Task: estimate the DFT (PBEsol) result for Zr2PtSi2 (P4/mbm).
Answer: density of states within about 0.2 eV of the Fermi level 0.475 states/eV per atom, shear modulus (Hill average) 94.66 GPa, Young's modulus (Hill average) 241.2 GPa, elastic constant C11 295.5 GPa, elastic constant C12 116.3 GPa and elastic constant C13 136.9 GPa

Q: What does DFT (PBEsol) give for ordered Sr$_{0.75}$Ca$_{0.25}$Se$_2$ (P2)?
A: The bulk modulus is 42 GPa.

Q: What does DD-PBE0 give for Cd$_2$Zn$_2$S$_3$Se (Amm2)?
A: The calculated band gap is 2.2 eV.

Task: estimate the DFT (r2SCAN) result for Mg2HgZnTe2S2 (Fmm2).
Answer: electron effective mass 0.17 m_e

Q: What does mBJ give for K$_3$SbTe$_4$ (I$\bar{4}$3m)?
A: The electron effective mass is 0.53 m_e.

Q: What does DD-RSH-CAM give for InCl (indium(I) chloride) (Cmcm) (+0.75% equibiaxial strain in (001))?
A: The calculated smallest direct gap is 2.149 eV.

Task: estimate the DFT (PBEsol) result for MgHg$_2$Zn$_2$S$_5$ (R3m).
Answer: calculated smallest direct gap 0.668 eV

Task: estimate the r2SCAN+D3(BJ) result for Sc$_6$S$_2$Se$_2$Te$_5$ (C2/m) (remark: doubtful).
Answer: electron effective mass 0.60 m_e

Q: What does SevenNet-0 (machine-learned potential) give for Sc2SnN (R-3m)?
A: The volume is 17 Å³/atom.

Q: What does hybrid DFT (HSE06) give for Na2InGaH4 (Amm2) (+2.4% uniaxial strain along [001])?
A: The lowest optical phonon at the zone centre (negative if imaginary) is -38.68 cm⁻¹.

Q: What does DFT (PBEsol) give for Mn$_3$Mo (Immm) ((001)-plane biaxial strain: -2.4%, cell clamped out of plane)?
A: The mean distance to the nearest neighbour is 2.447 Å, the shortest distance from Mo to its first shell of neighbours is 2.447 Å and the longest distance from Mo to its first shell of neighbours is 2.982 Å.

Q: What does DFT (LDA) give for Mg2ZnTe3 (P-3m1) (remark: doubtful: it includes the strain energy of another functional's geometry)?
A: The formation energy is -0.6 eV/atom.

Task: estimate the DFT (PBEsol) result for Mg$_3$BN$_3$ (magnesium boron nitride) (P6$_3$/mmc) (-0.5% equibiaxial strain in (11$\bar{2}$0)).
Answer: lowest optical phonon at the zone centre (negative if imaginary) 46.90 cm⁻¹

Task: estimate the rVV10 result for Ba$_2$ZnO$_2$Br$_2$ (C2/m).
Answer: volume 25 Å³/atom

Task: estimate the DFT (PBEsol) result for CsRbLi2Mg2O4 (Cm).
Answer: formation energy -1.9 eV/atom

Q: What does SCAN give for NbNi3 (P63/mmc)?
A: The formation energy is -0.3 eV/atom.
Measurements on NbNi3 (Pmmn) find a formation enthalpy of -130 kJ/mol (give or take 0.049, by calorimetry).

Task: estimate the DFT (PBEsol) result for Y3Ir2Au (P4/mmm).
Answer: volume 20 Å³/atom

Task: estimate the DFT (PBEsol) result for Ag$_2$LuGaSe$_4$ (I$\bar{4}$).
Answer: lowest optical phonon at the zone centre (negative if imaginary) 18.81 cm⁻¹

Task: estimate the optB86b-vdW result for Ta$_2$Nb$_2$CN (P3m1).
Answer: density of states within about 0.2 eV of the Fermi level 0.393 states/eV per atom

Task: estimate the DFT (PBEsol) result for ordered CdS$_{0.5}$Te$_{0.5}$ (P$\bar{4}$m2) (ε_[100] = +1.2%, uniaxial).
Answer: volume 29 Å³/atom

Task: estimate the DFT (PBEsol) result for LaSc$_2$RhZn$_2$ (I4mm).
Answer: volume 20 Å³/atom

Q: What does MEAM (force field) give for AlN (aluminum nitride) (Fm$\bar{3}$m) (uniaxially strained by +1.6% along [111], zero transverse strain)?
A: The energy relative to the unstrained cell is 4.232 meV/atom and the uniaxial stress, positive in tension is 9.760 GPa.

Q: What does SevenNet-0 (machine-learned potential) give for tetragonal silver indium sulfide (ε_[100] = -1%, uniaxial) (remark: without LO-TO splitting)?
A: The highest zone-center phonon is 293 cm-1.

Task: estimate the DFT (r2SCAN) result for Li2YScS4 (P2/m).
Answer: volume 19 Å³/atom